Crystal, Space group, measured, Functional, Average volume per atom [Å³ per atom]
CsCr5S8, C2/m, volume = 18.73 Å³/atom (diffraction), r2SCAN, 19